Formula, Symmetry, System, Method, Remark, Highest phonon wavenumber at q = 0 (without LO–TO splitting) [cm^-1], experimental value
Y4AsP2Se, P2/m, -, PET-MAD-S 1.6 (machine-learned potential), without LO-TO splitting, 282, -
MgCu2SiSSe3, No. 8, -, PET-MAD-S 1.6 (machine-learned potential), without LO-TO splitting, 446, -
NiCu7, I4/mmm, -, EAM (force field), without LO-TO splitting, 284, -
Co2RuNi2Al5, No. 99, -, SevenNet-l3i5 (machine-learned potential), without LO-TO splitting, 358, -
UNiGa5, No. 123, -, PET-OMat-S (machine-learned potential), not the ground state; without LO-TO splitting, 229, -
Mn3As2O8, No. 2, -, PBEsol, not the ground state; without LO-TO splitting, 782, -
Ag4CuNiSn2, No. 6, -, PET-OMat-S (machine-learned potential), without LO-TO splitting, 179, -
SiS2, No. 14, -, r2SCAN+rVV10, without LO-TO splitting, 632, "SiS2 (bulk chain structure of edge-sharing tetrahedra, Ibam): highest zone-centre phonon 630 cm⁻¹ (Raman)"
TaCoSi, No. 63, -, PBEsol, without LO-TO splitting, 488, -
HgF, No. 139, at 0.5 GPa, vdW-DF-cx, without LO-TO splitting, 316, -
MgCuF6, No. 12, -, SevenNet-0 (machine-learned potential), doubtful: it relaxed to a cell whose proportions differ from the given one's by over 8%; without LO-TO splitting, 533, -
Cd2Gd, No. 227, -, SevenNet-0 (machine-learned potential), without LO-TO splitting, 152, -